Simulation summary

Crystal; Space group; System; Method; Result; observed
NbSi7C8; P3m1; -; LDA; average DOS within approximately ±0.4 eV of the Fermi level 0.129 states/eV per atom; -
Ga3InP3Sb; Pmm2; -; GGA-PBE; longest center-to-vertex distance in the P coordination polyhedron 2.584 Å; -
HfZr2S6; P-3m1; -; MACE-MPA-0 (machine-learned potential); "Voigt–Reuss–Hill shear modulus 58.60 GPa; E_Hill 142.9 GPa; stiffness matrix element C11 272.5 GPa; stiffness matrix element C12 50.16 GPa; stiffness matrix element C13 7.94 GPa; stiffness matrix element C33 140.6 GPa"; -
TiAl2SrO6; R32; P = 2.5 GPa; PBE+U; harmonic average of the effective mass of holes over crystal directions 1.372 mₑ; -
Cd2SSe; P3m1; +2.4% biaxial strain in the (10-10) plane; GLLB-SC; calculated lowest direct band-gap energy E_dir 1.302 eV; -
Zn3Mg2S4Se; R3m; -; PET-OMAD-S (machine-learned potential); "stiffness matrix element C44 18.72 GPa; VRH Poisson's ratio 0.335; longitudinal wave speed c_L in a polycrystal 5.203 km/s; polycrystalline shear wave velocity 2.592 km/s; elastic Debye temperature θ_D 313.2 K"; -
Ni3PdSi4; Amm2; -; GGA-PBEsol; calculated electronic band gap 0.00 eV; -
FeGeO3 (iron metagermanate); C2/c; (001) in-plane biaxial strain of +3%; GGA-PBE; volume 12.8 Å³/atom; unstrained FeGeO3 (C2/c): volume = 11.36 Å³/atom (diffraction)
InCdScO4; R3m; -; SevenNet-l3i5+D3(BJ) (machine-learned potential); formation enthalpy -2.11 eV atom⁻¹; -
In2PBr; Pmn21; -1.5% uniaxial strain along [100]; PBE+D3(BJ); "strain energy E_s 1.201 meV/atom; uniaxial stress (+ tensile, − compressive) -0.890 GPa"; -
ZrHfSi2O8; I-4m2; (001) in-plane biaxial strain of -4.5%; HSE06@PBE; calculated lowest direct band-gap energy E_dir 7.763 eV; -
Mo2S3Te; P3m1; (0001) in-plane biaxial strain of -3%; vdW-DF2; harmonic average of the effective mass of holes over crystal directions 1.725 mₑ; -